Calculated properties

At the DFT-PBE level, L12 PtCu3 (under biaxial strain of +1.5% in the (111) plane) shows a volume of 13 A^3/atom.

Experimentally, unstrained BP (F-43m) has a volume of 11.77 Å³/atom (diffraction). According to DFT-PBEsol, wurtzite BP (P63mc) (+1.6% biaxial strain in the (11-20) plane) has a volume of 12 A^3/atom.

Experimentally, unstrained ZnTe (cubic, F-43m) has an electron mass of 0.122 m_e. According to LAK, ZnTe ((001) in-plane biaxial strain of -3.6%, no out-of-plane cell relaxation) has a conduction-band effective mass of 0.13 m₀.

According to Tersoff (force field), GeSi3 (Fmm2) has a volume of 22 A^3/atom.